Simulation summary

r2SCAN run on Ba-Ir-In compound Ba3IrIn [Pnma] finished: V/N = 42.6 Å³/atom
r2SCAN+U run on Fe7Al(PO4)8 [P1] finished: crystal density = 2.56 g/cm^3, formation energy with respect to competing phases = 28 meV atom⁻¹
r2SCAN+rVV10 run on Li3Sc5S8 [R-3m] finished: V/N = 17.4 Å³/atom
r2SCAN run on ErMoO4Br [P-1] finished: V/N = 17.4 Å³/atom
r2SCAN run on magnesium manganese iridium boride (Mg2MnIr5B2) [P4/mbm] finished: shear modulus μ = 115 GPa, modulus of elasticity = 294 GPa
r2SCANh run on Cu2Mg28AlO28(AsO4) [Cmmm], no spin finished: heat of formation = -2.74 eV per atom
r2SCAN run on Mg-Co-Ga compound MgCoGa [Imma] finished: maximum on-site magnetic moment = 1.52 Bohr magnetons, magnetic polarization J = 0.37 T, absolute spin polarisation at the Fermi level = 32 %, E(lowest non-FM order) − E(FM) = 10 meV per magnetic atom
r2SCAN+rVV10 run on hydrohalite (NaCl·2H2O) finished: V/N = 11.4 Å³/atom [expt.: volume 11.84 Å³/atom (150 K, diffraction)]
HSE06+D3 run on Ag2HgSI2 [Cmc21] finished: net magnetization = 0.00 μB per atom
HSE06 run on NaGeSbO5 [C2/c] finished: calculated direct gap E_g^dir = 4.14 eV, calculated band gap with SOC = 4.14 eV
HSE06+D3 run on YIn7Sb24S48 [Cm] finished: calculated band gap E_g = 1.88 eV
r2SCAN run on La3CuGeS7 [P63] finished: V/N = 23.0 Å³/atom [expt.: volume 22.41 Å³/atom (296 K, diffraction)]
r2SCAN run on Rh18Zn10SnB8 [Amm2], no spin finished: crystal density = 9.87 g/cm^3, cohesive energy = 4.94 eV per atom, electronic density of states at the Fermi level N(E_F) = 0.26 per eV per atom
r2SCAN+rVV10 run on ordered AgGaSe0.5S1.5 [C2], neutral Ag-site vacancy (V_Ag), silver-rich environment finished: E_f = 0.87 eV
r2SCAN+D4 run on antimony sulfide (Sb2S3) [R-3m] finished: V/N = 24.5 Å³/atom [expt.: Sb2S3 (Pnma): volume 24.41 Å³/atom (diffraction)]
r2SCAN run on Be2PbGeP4 [I-4] finished: electronic part of the relative permittivity at the r²SCAN level = 11.82